{"formula": "LiAg2Ge", "sg": "Fm-3m, cubic", "xc": "DFT-LDA", "bulk modulus [GPa]": 92}
{"formula": "LiNbO3-type MgTiO3", "experiment": "MgTiO3 (R-3): bulk modulus = 161 GPa (single crystal, high-pressure single-crystal X-ray diffraction)", "xc": "PET-OMAD-S (machine-learned potential)", "bulk modulus [GPa]": 167}
{"formula": "HfZrSb", "sg": "C2/c, monoclinic", "xc": "GGA-PBEsol", "bulk modulus [GPa]": 121}
{"formula": "WCo4Al3", "sg": "I4/mmm", "xc": "GGA-PBEsol", "bulk modulus [GPa]": 209}